DFT results

Q: What does r2SCAN meta-GGA give for CuPZn (#156)?
A: The unscreened Drude plasma energy is 3.94 eV, the minimum Drude plasma frequency over polarization directions is 2.98 eV, the lowest plasmon energy ħω_pl is 1.08 eV, the spectral width of the transmission window above the plasmon is 0.07 eV, the solar absorptivity of the opaque material is 56 % and the visible light transmittance of a 10 nm film is 27 %.

Task: estimate the r2SCAN meta-GGA result for BaBiLiS<sub>3</sub> (#62).
Answer: Ba 5p orbital occupancy per atom 6.0, band center ε_5p − E<sub>VBM</sub> of occupied Ba states -12.59 eV, Bi 6s orbital occupancy per atom 1.9, band center ε_6s − E<sub>VBM</sub> of occupied Bi states -9.88 eV, Bi 6p orbital occupancy per atom 2.2 and S 3p orbital occupancy per atom 5.1

Q: What does r2SCAN meta-GGA give for Al<sub>3</sub>MnNb<sub>2</sub> (#194)?
A: The G-modulus is 107 GPa, the modulus of elasticity is 259 GPa, the Poisson ratio (ν) is 0.21, the density is 5.73 g/cm3, the bulk modulus (K) is 147 GPa and the A^U is 0.01.

Task: estimate the r2SCAN meta-GGA result for W4Mo5 (I4/mmm).
Answer: zz component of the W electric-field-gradient tensor in its principal axis system -1.64 ×10²¹ V/m² and EFG asymmetry parameter η at the W site 0.20

Task: estimate the r2SCAN meta-GGA result for fcc plutonium dihydride.
Answer: K<sub>0</sub> 70 GPa

Task: estimate the r2SCAN+rVV10 result for Ca4MgTe5 (R-3m).
Answer: DOS effective mass m<sub>d</sub>* of the conduction band 1.0 m₀, CB effective density of states at 300 K 2.6e+19 per cm³, ΔE to next CB 0.43 eV, effective hole mass 0.64 m₀, hole density-of-states effective mass 0.70 m₀ and valence band effective density of states N<sub>v</sub> at 300 K 1.5e+19 per cm³

Q: What does r2SCAN+rVV10 give for Ag<sub>3</sub>GeSn<sub>2</sub>Te<sub>6</sub> (#12)?
A: The zz component of the Sn electric-field-gradient tensor in its principal axis system is -0.63 ×10²¹ V/m², the EFG asymmetry parameter η at the Sn site is 0.43, the zz component of the Ge electric-field-gradient tensor in its principal axis system is 0.34 ×10²¹ V/m², the EFG asymmetry parameter η at the Ge site is 0.69, the unsigned quadrupole coupling constant (QCC) of Ge is 1.59 MHz and the position of the highest-frequency peak in the germanium NQR spectrum is 0.255 MHz.

Q: What does r2SCAN meta-GGA give for NaPb<sub>2</sub>Pt (#63)?
A: The interband ε<sub>2</sub> at 0.5 eV is 53, the interband ε<sub>2</sub> at 0.75 eV is 52, the interband ε<sub>2</sub> at 1 eV is 36, the interband ε<sub>2</sub> at 1.25 eV is 26, the interband ε<sub>2</sub> at 1.5 eV is 21 and the interband ε<sub>2</sub> at 2 eV is 14.

Q: What does r2SCAN meta-GGA give for Pd<sub>4</sub>Sn<sub>3</sub>Sr<sub>2</sub>Zn (#115)?
A: The unsigned quadrupole coupling constant (QCC) of Zn is 11.1 MHz and the position of the highest-frequency peak in the zinc NQR spectrum is 3.33 MHz.

Q: What does r2SCAN+rVV10 give for K2HgSiTe4 (I-42m)?
A: The electron effective mass is 0.33 m₀.

Q: What does r2SCAN+U give for AmEu<sub>2</sub>MoO<sub>6</sub> (#2)?
A: The Eu 5d orbital occupancy per atom is 0.9, the occupied Eu 5d band centre relative to E<sub>F</sub> is -4.56 eV, the Eu 4f orbital occupancy per atom is 6.6, the occupied Eu 4f band centre relative to E<sub>F</sub> is -0.53 eV, the Am 6d orbital occupancy per atom is 1.3 and the occupied Am 6d band centre relative to E<sub>F</sub> is -4.89 eV.

Task: estimate the r2SCAN meta-GGA result for Y5Ir2In4 (Pbam) (remark: metallic, and in good metals electrons carry most of the heat).
Answer: Pugh's ratio B/G 1.90, longitudinal sound velocity v<sub>L</sub> 4.03 km s⁻¹, transverse wave speed c<sub>T</sub> 2.24 km s⁻¹, Debye sound velocity v<sub>D</sub> 2.50 km s⁻¹, T<sub>D</sub> 257 K and minimum lattice thermal conductivity κ<sub>min</sub> 0.57 W/(m·K)

Experimentally, Ga2O3 (alpha (corundum, rhombohedral), R-3c) has an electron mass of 0.297 m_e (film, in the basal plane, infrared ellipsometry) and an electron mass of 0.316 m_e (film, along c, infrared ellipsometry).
Q: What does r2SCAN meta-GGA give for corundum-type gallium oxide?
A: The electron effective mass in the ab plane is 0.26 m₀ and the electron mass parallel to the c-axis is 0.26 m₀.

Task: estimate the r2SCAN+rVV10 result for CsI<sub>4</sub>Y (#15).
Answer: zz component of the Cs electric-field-gradient tensor in its principal axis system 5.29 ×10²¹ V/m², EFG asymmetry parameter η at the Cs site 0.90, unsigned quadrupole coupling constant (QCC) of Cs 0.439 MHz, position of the highest-frequency peak in the cesium NQR spectrum 0.086 MHz, zz component of the Y electric-field-gradient tensor in its principal axis system 2.51 ×10²¹ V/m² and EFG asymmetry parameter η at the Y site 0.32

Task: estimate the r2SCAN meta-GGA result for AlInY<sub>3</sub> (#63) (remark: metallic, and in good metals electrons carry most of the heat).
Answer: Pugh's ratio B/G 1.69, longitudinal sound velocity v<sub>L</sub> 4.51 km s⁻¹, transverse wave speed c<sub>T</sub> 2.60 km s⁻¹, Debye sound velocity v<sub>D</sub> 2.88 km s⁻¹, T<sub>D</sub> 287 K and minimum lattice thermal conductivity κ<sub>min</sub> 0.60 W/(m·K)

Task: estimate the r2SCAN+U result for B<sub>4</sub>Fe<sub>3</sub>Li<sub>4</sub>MnO<sub>12</sub> (#1).
Answer: zz component of the Mn electric-field-gradient tensor in its principal axis system 2.61 ×10²¹ V/m², EFG asymmetry parameter η at the Mn site 0.44, unsigned quadrupole coupling constant (QCC) of Mn 20.9 MHz and position of the highest-frequency peak in the manganese NQR spectrum 6.05 MHz

Task: estimate the r2SCAN+U shifted to the HSE06 gap result for Br<sub>6</sub>GaRbU (#163).
Answer: calculated absorption edge offset above E<sub>g</sub> 0.04 eV, energy at which direct absorption first reaches 10 per micrometre 4.03 eV, α<sub>dir</sub>(589 nm) 0.00 per μm and ideal solar cell efficiency η (thickness L = 0.5 μm, direct absorption) 6.4 %

Q: What does r2SCAN meta-GGA give for CuMgRhF6 (P42nm)?
A: The d<sub>NN</sub>(Mg–F) is 1.99 Å, the d<sub>NN</sub>(Rh–F) is 2.02 Å and the d<sub>NN</sub>(Cu–F) is 2.08 Å.

Task: estimate the r2SCAN shifted to the HSE06 gap result for BaO₆PdU (P-31c, trigonal).
Answer: energy at which direct absorption first reaches 1 per micrometre 2.99 eV, calculated absorption edge offset above E<sub>g</sub> 0.02 eV, energy at which direct absorption first reaches 10 per micrometre 3.94 eV, α<sub>dir</sub>(589 nm) 0.00 per μm and ideal solar cell efficiency η (thickness L = 0.5 μm, direct absorption) 4.6 %

Task: estimate the HSE06 hybrid DFT result for Be<sub>2</sub>Cl<sub>6</sub>Cu (#15).
Answer: highest Cu on-site moment magnitude within atom-centered spheres 0.64 μ_B

Q: What does r2SCAN meta-GGA give for In3Ga3Sn (P63/m)?
A: The volume is 23 Å^3/atom.

Task: estimate the r2SCAN+rVV10 result for Cs3Bi2 (C2/c).
Answer: CIE L* 57, a* (CIELAB colour) -1, color parameter b* -11 and colour coordinate C* (CIELAB) 11

Q: What does r2SCAN meta-GGA give for Ba<sub>3</sub>CdNb<sub>2</sub>O<sub>9</sub> (barium cadmium niobate) (#164)?
A: The ΔE(VB1–VB2) is 0.00 eV.

Task: estimate the r2SCAN meta-GGA result for K3CrPu2S6 (C2/m).
Answer: magnetisation μ<sub>0M</sub> 0.50 T

Q: What does r2SCAN+rVV10 give for Se<sub>6</sub>Tl<sub>2</sub>UZr<sub>2</sub> (#12)?
A: The mean atoms-in-molecules (AIM) basin volume for Tl is 30.8 Å^3, the mean atoms-in-molecules (AIM) basin volume for U is 21.4 Å^3, the mean atoms-in-molecules (AIM) basin volume for Zr is 14.3 Å^3 and the mean atoms-in-molecules (AIM) basin volume for Se is 32.7 Å^3.

Q: What does r2SCAN meta-GGA give for Ga<sub>3</sub>LaNi<sub>2</sub> (#63)?
A: The d<sub>NN</sub>(Ni–Ga) is 2.38 Å and the d<sub>NN</sub>(La–Ga) is 3.16 Å.

Task: estimate the r2SCAN+rVV10 shifted to the HSE06 gap result for Au<sub>2</sub>CsPSe<sub>4</sub> (#23).
Answer: n<sub>a</sub>(589 nm) 2.82, index of refraction for b-polarized light (589 nm) 2.71 and n<sub>c</sub>(589 nm) 2.57

Task: estimate the r2SCAN meta-GGA result for CoKSe<sub>3</sub>Ta (#11).
Answer: d<sub>NN</sub>(Co–Se) 2.37 Å, d<sub>NN</sub>(Ta–Se) 2.51 Å and d<sub>NN</sub>(K–Se) 3.22 Å

Task: estimate the r2SCAN + SOC result for Cd<sub>3</sub>Cl<sub>8</sub>Cs<sub>2</sub> (#12).
Answer: energy separation of the spin-split valence bands 0.00 meV, valence-band spin-splitting strength α<sub>v</sub> 0.00 eV Å, conduction-band spin splitting 0.00 meV and SOC-induced spin-splitting parameter α (conduction band) 0.00 eV Å

Q: What does r2SCAN meta-GGA give for ScSi<sub>2</sub> (scandium disilicide) (#12)?
A: The real relative permittivity (n² − k²) at 633 nm is 2.8 and the imaginary part of the dielectric function at 633 nm is 21.

Q: What does r2SCAN meta-GGA give for Cu<sub>3</sub>LuPt<sub>2</sub> (#160)?
A: The NN Cu–Cu separation is 2.45 Å, the d<sub>NN</sub>(Pt–Cu) is 2.56 Å and the d<sub>NN</sub>(Lu–Pt) is 2.88 Å.

Task: estimate the r2SCAN meta-GGA result for Al<sub>5</sub>Ba<sub>2</sub>Mg<sub>12</sub> (#166).
Answer: density of states at the Fermi energy 0.31 per eV per atom